the C2 Nb1 V2(11$\bar{2}$0) surface [#166] (10.5 Å thick film) was studied in HSE03, where its theoretical electronic band gap equals 0.00 eV.
Within vdW-DF2, C1 Nb2 Si1 [#194] is found to have a theoretical electronic band gap of 0.00 eV.
The (110) surface of Ta2WMn [P4/mmm] (11.0 Å film) was studied in WC, where its theoretical electronic band gap equals 0.00 eV.
Experimentally, bulk Hf2 S1 Se3 (alloy, P-3m1) has a band gap of 1.35 eV (300 K, optical absorption edge). An atomically thin sheet of Hf2 S1 Se3 [#10] (1-layer) was studied in HISS+SOC, where its theoretical electronic band gap equals 1.52 eV.
the Al5 Ni1 Pd1 Sr1(010) surface [#44] (10.8 Å thick film) was studied in DFT-PBEsol, where its theoretical electronic band gap equals 0.00 eV.
Ru4 Sc1 Zr5 [#123] was studied in DFT-HSE06, where its theoretical electronic band gap equals 0.00 eV.
the Br3 Cl1 Ge1 Rb2(100) surface [#71] (7.8 Å thick film) was studied in DFT-HSE06, where its theoretical electronic band gap equals 2.31 eV.
Within DFT-PBEsol, the (110) surface of RuPtZnAl [F-43m] (4.2 Å film) is found to have a theoretical electronic band gap of 0.00 eV.
Ca1 Ga1 Zn3 [#107] was studied in DFT-HSE06, where its theoretical electronic band gap equals 0.00 eV.
As measured, Al0.2Ga0.8Sb (alloy, F-43m) has a band gap of 0.94 eV (300 K, cast ingot, p-type 8.6e17 to 2.8e18 cm-3, optical). the Al1 Ga4 Sb5(100) surface [#82] (19.4 Å thick film) was studied in HISS, where its theoretical electronic band gap equals 1.36 eV.
the Pt1 Si2 Zr2(100) surface [#71] (5.7 Å thick film) was studied in DFT-HSE06, where its theoretical electronic band gap equals 0.00 eV.
Within DFT-HSE06, the Al2 Ni2 Y1(100) surface [#139] (5.9 Å thick film) is found to have a theoretical electronic band gap of 0.00 eV.
Experimentally, bulk LuPO4 (I41/amd) has a band gap of 8.27 eV (approximate value). the scheelite-type lutetium(III) phosphate(001) surface (8.2 Å thick film) was studied in r2SCAN+rVV10, where its theoretical electronic band gap equals 5.62 eV.
the Ag1 Ca1 Ga4(110) surface [#12] (15.3 Å thick film) was studied in DFT-r2SCAN, where its theoretical electronic band gap equals 0.00 eV.
Within DFT-HSE06, the (001) surface of LaRuIn4 [Pmma] (14.8 Å film) is found to have a theoretical electronic band gap of 0.00 eV.
the Au1 Sn1 Sr1 Zn2(100) surface [#107] (6.7 Å thick film) was studied in DFT-HSE06, where its theoretical electronic band gap equals 0.00 eV.
Within N12, an atomically thin sheet of Br1 Sb1 Te1 [#156] (5-layer slab) is found to have a theoretical electronic band gap of 0.00 eV.
Within DFT-HSE06, an atomically thin sheet of Mo1 Re1 S6 Se2 W2 is found to have a theoretical electronic band gap of 0.00 eV.
As measured, Ba2 Ir1 O4 (I4/mmm) has a band gap of 0.11 eV (film, 295 K, optical absorption edge). the Ba2 Ir1 O4(001) surface [#139] (19.8 Å thick film) was studied in DFT-PBEsol, where its theoretical electronic band gap equals 0.00 eV.
the In6 Mg2 Sr1(100) surface [#71] (6.7 Å thick film) was studied in DFT-HSE06, where its theoretical electronic band gap equals 0.00 eV.
Within HISS, a (110) slab of Pd5 Pt4 Zn4 (ca. 14 Å thick, in the ordered crystal's own setting, outermost Pt sites occupied by Ni) is found to have a theoretical electronic band gap of 0.00 eV.
Within DD-r2SCANH, KRb2Ag3O6 [P2/m] (remark: doubtful: the step to a band edge, which was taken from another method's bands, may not hold here) is found to have a theoretical electronic band gap of 2.75 eV.
the In3 La3 Pt2 Rh1(10$\bar{1}$0) surface [#189] (13.3 Å thick film) was studied in DFT-HSE06, where its theoretical electronic band gap equals 0.00 eV.
Experiment gives bulk Li (R-3m) a band gap of 0 eV (a metal, no gap). Within DFT-HSE06, the (0001) surface of 9R Li [R-3m] (5.0 Å film) is found to have a theoretical electronic band gap of 0.00 eV.
Ga1 Ti3 [#59] was studied in DFT-HSE06, where its theoretical electronic band gap equals 0.00 eV.
O4 Pt1 Sn1 [#65] was studied in DFT-HSE06, where its theoretical electronic band gap equals 1.44 eV.
Within mBEEF, Ag3 Cu2 [#123] is found to have a theoretical electronic band gap of 0.00 eV.
Fe4Pt2Pd3 [C2/m] was studied in PBEsol+SOC, where its theoretical electronic band gap equals 0.00 eV.
Within DFT-HSE06, the Rh2 Ru1(11$\bar{2}$0) surface [#164] (5.3 Å thick film) is found to have a theoretical electronic band gap of 0.00 eV.
Within DFT-PBEsol, IrRh2CoAl4 [R-3m] is found to have a theoretical electronic band gap of 0.00 eV.
Measurements on As2 S1 Se2 (amorphous) find an optical gap of 1.62 eV (298 K, photon energy where absorption coefficient is about 8 cm-1, optical transmission). As2 S1 Se2 [#12] was studied in r2SCAN+D4, where its theoretical electronic band gap equals 0.68 eV.
A (10$\bar{1}$1) slab of Ir1 Pd2 Sn4 (thickness: approx. 11 Å, indexing: ordered cell) was studied in DFT-HSE06, where its theoretical electronic band gap equals 0.00 eV.